Calculated properties

We ran r²SCAN on TiO2 [P3121] (+0.5% uniaxial strain along [11-20]) and found that its volume is 19.7 Å³/atom. Experiment gives unstrained TiO2 (P42/mnm) a volume of 10.41 Å³/atom (diffraction).
We ran GGA-PBEsol on Sr2NbSnO6 [P4/mmm] and found that its formation energy is -2.56 eV/atom.
When a sheet of WSSe is calculated with GGA-PBE, the mean distance to the nearest neighbour is 2.493 Å, the height between the outermost atoms is 3.804 Å, the lattice constant a is 3.252 Å, the lattice constant b is 5.772 Å and the mean distance from the W site to its 6 nearest neighbours is 2.517 Å.
When magnesium silicon nitride (MgSiN2) [P3m1] is calculated with GGA-PBE, the elastic constant C33 is 313.5 GPa, the elastic constant C44 is 59.80 GPa, the Poisson's ratio (Hill average) is 0.268, the longitudinal speed of sound in a polycrystal is 9.282 km/s, the transverse speed of sound in a polycrystal is 5.223 km/s and the elastic Debye temperature is 775.9 K. Measurements on MgSiN2 (Pna21) find a Poisson's ratio of 0.237 (ceramic), a longitudinal speed of sound of 10.33 km/s (polycrystal), a transverse speed of sound of 5.99 km/s (polycrystal) and a Debye temperature of 900 K (polycrystal, from elastic constants).
When ordered FeCo2In0.5Al0.5 [R-3m] (+1.2% (0001) biaxial strain) is calculated with GGA-PBEsol, the largest spin moment on one atom is 2.752 μB, the energy relative to the unstrained cell is 3.881 meV/atom and the mean in-plane stress, positive in tension is 4.479 GPa.
We ran GGA-PBEsol on Pb4Ga [I4/mmm] and found that its formation energy is 0.02 eV/atom.
We ran GGA-PBE on L12 LuAl3 [Pm-3m] and found that its volume is 18.4 Å³/atom.
When α-zirconium monosilicide [Pnma] is calculated with GGA-PBE, the density of states within about 0.4 eV of the Fermi level is 0.301 states/eV per atom.
We ran GGA-PBE on CsMgF3 [Pm-3m] (+2.4% biaxial strain in the (001) plane, other dimensions held) and found that its energy relative to the unstrained cell is 7.177 meV/atom and its mean in-plane stress, positive in tension is 2.856 GPa.
When HfWN [P31m] (+2.4% (11-20) biaxial strain) is calculated with r²SCAN, the lattice constant a is 5.375 Å, the lattice constant c is 5.089 Å, the density is 15.04 g/cm³, the mean distance to the nearest neighbour is 2.133 Å, the shortest distance from N to its first shell of neighbours is 2.057 Å and the longest distance from N to its first shell of neighbours is 2.275 Å.
When Zn2InGaO5 [P63/mmc] (+1.5% (0001) biaxial strain) is calculated with GGA-PBEsol (remark: doubtful), the hole mass (harmonic mean over directions) is 2.818 m_e.
When Sc2GaN3 [P-3m1] (lattice fixed to that of Sc2AlN3) is calculated with SevenNet-0 (machine-learned potential), the shear modulus (Hill average) is 111.9 GPa, the Young's modulus (Hill average) is 292.8 GPa, the elastic constant C11 is 404.9 GPa, the elastic constant C12 is 188.9 GPa, the elastic constant C13 is 169.7 GPa and the elastic constant C33 is 420.5 GPa.